DFT results

We ran DFT (PBE) on DyPd2B (P6_222, No. 180) and found that its atomic volume is 16 Å³ per atom.

When LaThTe2Cl3 (Cmcm) is calculated with r²SCAN+rVV10, the atomic volume is 28 Å³ per atom.

When SrRe2O8 (I4/m, No. 87) is calculated with r²SCAN+rVV10, the atomic volume is 20 Å³ per atom.

We ran rev-vdW-DF2 on Si2O3Br2 (C2) and found that its atomic volume is 24 Å³ per atom.

When Be7B3O7N3 (Pmm2) is calculated with DFT (PBE), the atomic volume is 7 Å³ per atom.

We ran r²SCAN+U on VO2 (Cmcm, No. 63) and found that its atomic volume is 18 Å³ per atom. In the lab, VO2 (P21/c) shows a volume of 9.84 Å³/atom (diffraction).

We ran DFT (PBE) on CaCdSn (Pnma, No. 62) and found that its atomic volume is 27 Å³ per atom.

We ran DFT (PBE) on Mn2CoSn (Pmm2) and found that its atomic volume is 14 Å³ per atom.

When K4O(CO3) (C2/m, No. 12) is calculated with DFT (r2SCAN), the atomic volume is 19 Å³ per atom.

We ran r²SCAN+U on LiAlV4O6 (C2, No. 5) and found that its atomic volume is 9 Å³ per atom.

We ran DFT (PBE) on Na4LiF5 (C2/m, No. 12) and found that its atomic volume is 12 Å³ per atom.

We ran DFT (r2SCAN) on LuCo2 (P6_3/mmc, No. 194) and found that its atomic volume is 15 Å³ per atom. In the lab, LuCo2 (Fd-3m) shows a volume of 15.06 Å³/atom (diffraction).

We ran DFT (r2SCAN) on SrCeN2 (P4/nmm) and found that its atomic volume is 17 Å³ per atom. Measurements on SrCeN2 (R-3m) find a volume of 17.00 Å³/atom (diffraction).

We ran DFT (r2SCAN) on KBaNbO4 (C2/m, No. 12) and found that its atomic volume is 19 Å³ per atom.

We ran DFT (r2SCAN) on C49 HfSi2 (Cmcm, No. 63) and found that its atomic volume is 16 Å³ per atom. As measured, HfSi2 (Cmcm) has a volume of 16.23 Å³/atom (diffraction).

We ran rVV10 on Cs4SnF6 (Cm) and found that its atomic volume is 25 Å³ per atom.